Simulation summary

| Compound | Symmetry | System | Functional | Remark | Result | measured |
|---|---|---|---|---|---|---|
| Cd3ZnTe4 | P-4m2 | - | LDA+SOC | - | calculated minimum direct energy gap 0.201 eV | - |
| alpha-quartz SiO₂ | - | +1% equibiaxial strain in (0001) | optB88-vdW | - | calculated minimum direct energy gap 6.104 eV | unstrained SiO2 (P42/mnm): optical gap 8.75 eV (single crystal, 290 K, optical absorption threshold) |
| SnGeSi₄ | P3m1 | 1 GPa | PBE0-1/3 | - | calculated minimum direct energy gap 2.039 eV | - |
| Ag2ZnSnS4 | I-42m | +0.5% biaxial strain in the (110) plane | DFT (LDA) | doubtful: the gap is so narrow that the bands may be crossed or inverted | calculated minimum direct energy gap 0.048 eV | - |
| Mo₃WO₁₂ | P1 | +3% equibiaxial strain in (001) | DFT-PBEsol | - | calculated minimum direct energy gap 1.448 eV | - |
| Pb₂Cd₂S₃Te | Cm | +0.8% [010] uniaxial strain | PBE0 | - | calculated minimum direct energy gap 2.389 eV | - |
| gamma-InSe | R3m | at 1.5 GPa | HSE06+D3(BJ) | - | calculated minimum direct energy gap 1.220 eV | InSe (rhombohedral, R3m) at ambient pressure: smallest direct gap 1.35 eV |
| LaYV₂O₈ | I4̄ | - | HISS | - | calculated minimum direct energy gap 5.249 eV | - |
| Pb₅S₄Te | C2/m | - | DFT-HSE06 | - | calculated minimum direct energy gap 0.964 eV | - |
| BaSrPb4Te6 | C2/m | -3.6% uniaxial strain along [010] | DFT-r2SCAN | - | calculated minimum direct energy gap 1.663 eV | - |
| CsRb₅Au₂Br₄ | C2/m | (001)-plane biaxial strain: -1.5%, cell clamped out of plane | DFT-PBEsol | - | calculated minimum direct energy gap 3.196 eV | - |
| CuAl₃As₂Te₂ | P4̄m2 | - | TASK | - | calculated minimum direct energy gap 1.533 eV | - |
| ZnCdSSe | Cm | +1% biaxial strain in the (001) plane, other dimensions held | HISS | - | calculated minimum direct energy gap 2.499 eV | Cd0.5Zn0.5S0.5Se0.5 (wurtzite, P63mc): band gap 2.43 eV (film, 300 K, optical transmission) |
| GaO | Imm2 | +1% uniaxial deformation along [010], cell otherwise fixed | DFT-HSE06 | - | calculated minimum direct energy gap 2.774 eV | - |
| CaGa₂P₂O₇ | R32 | - | DFT-HSE06 | - | calculated minimum direct energy gap 4.937 eV | - |
| BaMo₂O₄ | I4₁/amd | constrained to the CaMo₂O₄ lattice | LDA+U | - | calculated minimum direct energy gap 1.055 eV | - |
| HgZn5Se6 | P3m1 | on the lattice of HgZn5S6 | r²SCAN+rVV10 | - | calculated minimum direct energy gap 1.156 eV | - |
| NaSrAlF₆ | P312 | - | DD-r²SCANH | - | calculated minimum direct energy gap 13.38 eV | - |
| CdB₂SiO₆ | R3̄ | - | DFT-HSE06 | - | calculated minimum direct energy gap 6.442 eV | - |
| Be₂Ge₂P₃Bi | C2 | - | WC | - | calculated minimum direct energy gap 0.585 eV | - |
| ScAlN₂ | I4₁/amd | -4.5% equibiaxial strain in (110) | DFT-PBEsol | - | calculated minimum direct energy gap 0.394 eV | - |
| FrK₄Br₅ | Immm | +1.2% [010] uniaxial strain | DFT-HSE06 | - | calculated minimum direct energy gap 5.272 eV | - |
| CdZn₄S₃Te₂ | R3m | +0.75% equibiaxial strain in (112̄0) | DFT-HSE06 | - | calculated minimum direct energy gap 1.190 eV; E_strained − E_unstrained 0.909 meV per atom; mean in-plane stress σ∥ (positive = tensile) 0.787 GPa | - |
| Zn₂F₃I | Cm | - | HSE06+D3 | - | calculated minimum direct energy gap 4.333 eV | - |